Lattice constant c: theory against experiment

Rb2HfF6 (P-3m1): calculated: DFT (PBE) 4.935 Å; DFT (PBEsol) 4.781 Å; r2SCAN meta-GGA 4.756 Å | lab: 4.815 Å (diffraction)
KPrTe4 (P4/nbm): calculated: DFT (PBEsol) 8.83 Å | lab: 8.746 Å
SrPtSb (P-6m2): calculated: r2SCAN meta-GGA 4.54 Å; DFT (PBEsol) 4.444 Å | lab: 4.507 Å (ordered AlB2 type)
ReO3 (P6322): calculated: r2SCAN meta-GGA 4.451 Å; DFT (PBEsol) 4.441 Å | lab: 4.48 Å
EuZn2As2 (P-3m1): calculated: DFT (PBE) 7.039 Å; DFT (PBEsol) 6.9 Å | lab: 7.184 Å (trigonal, 300 K, powder XRD); 7.175 Å (trigonal layered, single crystal, single-crystal X-ray diffraction); 7.181 Å (trigonal CaAl2Si2-type, powder XRD)
Gd2AuAl6Si4 (R-3m): calculated: PBE+U 50.85 Å | lab: 50.593 Å (293 K, diffraction)
defect chalcopyrite Hg2SnSe4 (I-4): calculated: DFT (PBE) 11.98 Å | lab: 11.558 Å
NdFeSi (P4/nmm): calculated: DFT (PBE) 6.856 Å | lab: 6.893 Å (PbFCl type)